crystal; symmetry; method; result; lab value
CaGa2O4; P21/c; HSE; "calculated least direct gap 4.88 eV; calculated band gap with spin-orbit coupling 4.88 eV"; -
Ba4In6O13; Iba2; HSE; calculated least direct gap 1.65 eV; -
ordered In0.75Ga0.25Sb; #121; HSE; calculated least direct gap 0.43 eV; -
LiPN2; #122; HSE; "calculated least direct gap 6.05 eV; density 2.96 g/cm³; energy above competing phases -210 meV/atom"; -
Cs4P2Se9; #15; HSE; calculated least direct gap 2.44 eV; -
CuGaSnS4; #82; r2SCANh; "calculated least direct gap 2.03 eV; calculated band gap with spin-orbit coupling 2.03 eV; density 4.11 g/cm³; energy above competing phases 30 meV/atom"; -
Sr3(BO3)P; P63/mmc; HSE; "calculated least direct gap 3.16 eV; calculated band gap with spin-orbit coupling 2.91 eV"; -
Ca7W4O19; #12; r2SCANh; "calculated least direct gap 3.99 eV; calculated band gap with spin-orbit coupling 3.92 eV; density 6.07 g/cm³; energy above competing phases 71 meV/atom"; -
Th2N2S; P-3m1; HSE; calculated least direct gap 2.61 eV; -
Cu2GeTeSe2; #36; HSE; calculated least direct gap 0.89 eV; -
natrotantite (Na2Ta4O11); -; r2SCANh; "calculated least direct gap 4.99 eV; calculated band gap with spin-orbit coupling 4.73 eV; density 7.74 g/cm³; energy above competing phases -13 meV/atom"; smallest direct gap 4.5 eV (powder, UV-vis diffuse reflectance), band gap 4.1 eV (powder, UV-vis diffuse reflectance), density 7.706 g/cm³ (natrotantite, calculated from X-ray cell)
AgAsO2; #61; HSE; calculated least direct gap 3.19 eV; -
KGa3; I-4m2; HSE; "calculated least direct gap 0.66 eV; calculated band gap with spin-orbit coupling 0.52 eV"; -
ScGaO3; #185; HSE; calculated least direct gap 5.11 eV; -
CuZn2AlSe4; I-42m; HSE; "calculated least direct gap 2.30 eV; calculated band gap with spin-orbit coupling 2.23 eV"; -
RbCuMnS2; #67; HSE; calculated least direct gap 2.96 eV; -
chalcopyrite LiInTe2; #122; HSE; "calculated least direct gap 2.32 eV; calculated band gap with spin-orbit coupling 2.02 eV"; band gap 1.5 eV (tetragonal, direct)
Sc6MoO12; R-3; HSE; "calculated least direct gap 3.93 eV; calculated band gap with spin-orbit coupling 3.79 eV"; -
CsTe4Se2; #1; HSE; calculated least direct gap 1.37 eV; -
Ag2ZnSiO4; #7; HSE; "calculated least direct gap 2.30 eV; calculated band gap with spin-orbit coupling 2.17 eV; density 5.87 g/cm³; energy above competing phases 12 meV/atom"; -
CdGaSbTe; #31; HSE; "calculated least direct gap 0.94 eV; calculated band gap with spin-orbit coupling 0.71 eV; density 5.61 g/cm³; energy above competing phases 34 meV/atom"; -
ordered ZnSiSb0.5P1.5; #5; HSE; calculated least direct gap 1.55 eV; -
CsPt2Te3; #166; r2SCAN+rVV10; "calculated least direct gap 0.76 eV; calculated band gap with spin-orbit coupling 0.56 eV"; -
Sr14Nb6O29; #1; HSE; calculated least direct gap 4.54 eV; -